When MoO₁₂Re₃ [P4/mmm] is calculated with PBE, the formation energy is -1.7 eV per atom.
When the (11-20) surface of In3P2As [P3m1] (8.5 Å film) is calculated with PBE+D3(BJ), the electron affinity is 3.7 eV.
We ran PBE on the point defect Sbᵢ⁰ in BiPd₂Sb [P6̄m2] (32-atom host supercell) and found that its largest shift of a host atom is 2.576 Å.
When ordered Sc₀.₇₅In₀.₂₅N (010) [P2₁/m] (4.9 Å slab) is calculated with SCAN, the electron affinity is 3.2 eV.
When a thin film exposing the (010) face of CaF₂ (t ≈ 8 Å, outermost F atoms replaced with H) is calculated with PBE0@PBE, the calculated smallest direct gap is 6.016 eV.
We ran rVV10 on GePbSe₂ [Pmc2₁] and found that its formation energy is -0.4 eV per atom.
When Al₄AsP₂Sb (010) [Cm] (6.1 Å slab) is calculated with HSE06 (remark: doubtful: the step to a band edge, which was taken from another method's bands, may not hold here), the calculated smallest direct gap is 0.840 eV.
We ran PBE on Al₅Ni (100) [Cmmm] (5.9 Å slab) and found that its work function is 4.5 eV.
We ran PET-MAD-S 1.6 (machine-learned potential) on ordered Al₀.₇₅Ga₀.₂₅F₃ [Im3̄m] and found that its shear modulus (Hill average) is 74.32 GPa, its Young's modulus (Hill average) is 187.1 GPa, its highest zone-centre vibration of the computed cell is 720.4 cm⁻¹, its energy of mixing from AlF3 and GaF3 in the Pm-3m structure is 6.049 meV/atom, its Poisson's ratio (Hill average) is 0.259 and its longitudinal speed of sound in a polycrystal is 8.374 km/s.
When the point defect Zr_Ta (site 1 of 2) in LiNaO₆Ta₂ [R3] (1 of 8 replaced) is calculated with PBE (remark: doubtful), the net spin moment of the cell is 1 μB and the largest spin moment on one atom is 0.122 μB.
We ran r2SCAN on Ca₂N (112̄0) [R3̄m] (8.9 Å slab) and found that its work function is 2.3 eV. In experiments on Ca2N (R-3m), the work function is 3.5 eV (photoemission).
When a freestanding sheet of AsP₂Sb [P1] (layer number N = 1) is calculated with LDA (remark: doubtful), the ionization potential is 4.1 eV.
When the point defect Sᵢ⁰ in Co₃S₄ [I4₁/amd] (28-atom supercell, Co-rich conditions) is calculated with PET-OMat-S (machine-learned potential), the formation energy is 3.4 eV.
We ran PBE on the point defect V_Co⁰ in delafossite CoO₂Pd [R3̄m] (28-atom host supercell) and found that its mean outward shift of the defect site's first shell of neighbours is 0.109 Å and its largest shift of a host atom is 0.114 Å.
When HfMoO₅ [Pmc2₁] is calculated with PBEsol, the mean electron effective mass is 2.19 electron masses.
When the (11-20) surface of InAlPAs [R3m] (12.4 Å film) is calculated with HSE06, the calculated smallest direct gap is 1.893 eV.
We ran BLYP on La substituting for Ba in Ba3N [P63/mcm] (1 in 18) and found that its density of states within about 0.4 eV of the Fermi level is 0.724 states/eV per atom.
When CSi₅ [P6̄m2] is calculated with r2SCAN, the density of states within about 0.4 eV of the Fermi level is 0.104 states/eV per atom.
We ran PET-OMat-S (machine-learned potential) on the point defect Hf_Zr in rutile-type O₂Zr (1 of 8 replaced) and found that its substitution energy is -0.4 eV.
We ran PBEsol on Fe2TeS3 [Pm] and found that its density is 6.210 g/cm³, its mean distance to the nearest neighbour is 2.250 Å, its lattice constant a is 4.627 Å, its lattice constant b is 3.484 Å, its lattice constant c is 5.574 Å and its β of the conventional cell is 93.13 °.
We ran PBEsol on Ti2HfCN2 [I4/mmm] and found that its lattice constant a is 3.099 Å and its lattice constant c is 12.94 Å.
We ran r2SCAN on the point defect Ga_Si in thortveitite-type O₇Si₂Y₂ (12.5% Ga-doped) and found that its lattice constant a is 6.875 Å, its lattice constant b is 9.088 Å, its lattice constant c is 4.763 Å, its mean distance from the doped site to its 4 nearest neighbours is 1.815 Å and its change in volume per atom is 1.573 %.
We ran LDA on the point defect In_Ga in a sheet of GaS (1 of 18 replaced) (remark: doubtful: it includes the strain energy of another functional's geometry) and found that its substitution energy is 0.4 eV.
We ran PBEsol on Sc4InN5 [C2/m] and found that its lattice constant a is 10.55 Å, its lattice constant b is 3.197 Å, its lattice constant c is 7.801 Å, its density is 5.278 g/cm³, its mean distance to the nearest neighbour is 2.212 Å and its β of the conventional cell is 119.3 °.
When the point defect Pb_As in As₂In₂Sr [P6₃/mmc] (1 of 12 replaced) is calculated with r2SCAN (remark: doubtful: the moment doesn't fit the electron count, so bands are partly filled on this k-mesh), the net spin moment of the cell is 0.557 μB and the largest spin moment on one atom is 0.086 μB.
We ran HSE06@PBE on a freestanding sheet of Sb₂Se₃ and found that its electron affinity is 4.2 eV.
We ran PBE on the (11-20) surface of LaLuO3 [P3m1] (5.6 Å film) and found that its electron affinity is 1.5 eV.
When a neutral O vacancy (3-fold site) in Hf2ZrSnO8 [Fmm2] (24-atom cell) is calculated with SCAN (remark: doubtful: a label or description may not fit the structure that was computed), the calculated widest gap near the Fermi level is 3.064 eV and the calculated gap between filled and empty levels is 3.064 eV.
When Si₂TaTi (010) [P6̄m2] (4.4 Å slab) is calculated with r2SCAN, the calculated band gap is 0.0 eV.
When a (100) film of Ag2NiSn (about 9 Å thick (on the ordered crystal's own axes), with Cu for the outermost Ni) is calculated with r2SCAN, the density of states within about 0.2 eV of the Fermi level is 0.411 states/eV per atom.
When AsB₃N₂ (100) [Imm2] (5.7 Å slab) is calculated with LDA, the ionization potential is 5.8 eV.
We ran PBE+D4 on hexagonal close-packed Zn (101̄1) (8.3 Å slab) and found that its density of states within about 0.4 eV of the Fermi level is 0.277 states/eV per atom.